rev-vdW-DF2 predicts that HfSnS$_{2}$Te$_{2}$ [P-3m1] has a volume of 26.1 Å³/atom.
PET-OMat-S (machine-learned potential) gives U$_{2}$RhIn$_{8}$ [P4/mmm] (remark: not the ground state) a volume of 24.1 Å³/atom.
r²SCAN gives ZrTi$_{3}$Si$_{3}$Ge [Pm] a volume of 15.8 Å³/atom.
r²SCAN predicts that Cd$_{3}$SeTe$_{2}$ [Immm] has a volume of 26.5 Å³/atom.
PBEsol predicts that Ba$_{2}$CuFeO$_{3}$S [P4/nmm] has a volume of 15.9 Å³/atom.
r2SCAN+D3(BJ) gives ditantalum pentoxide (Ta$_{2}$O$_{5}$) [P-1] (remark: doubtful: a label or description may not fit the structure that was computed) a volume of 13.3 Å³/atom. As measured, Ta2O5 (Pmmm) has a volume of 12.73 Å³/atom (diffraction).
PET-OMAD-S (machine-learned potential) gives Ag$_{4}$Al$_{3}$ [I4mm] a volume of 16.2 Å³/atom.
MACE-MPA-0 (machine-learned potential) predicts that Hf3SiO8 [I-42m] has a volume of 10.7 Å³/atom.
SevenNet-l3i5+D3(BJ) (machine-learned potential) predicts that LiO$_{2}$Br [P4$_{2}$/ncm] has a volume of 14.0 Å³/atom.
HSE06 predicts that La$_{2}$YScO$_{6}$ [P-6m2] (ε_[0001] = -3%, uniaxial) has a volume of 19.2 Å³/atom.
PBEsol gives AgCu$_{3}$Zn$_{4}$ [P4/mmm] (ε_[001] = -1.5%, uniaxial) a volume of 13.0 Å³/atom.
r2SCAN+rVV10 gives NbRu$_{3}$ [I4/mmm] (ε_[001] = -2.4%, uniaxial) a volume of 14.4 Å³/atom.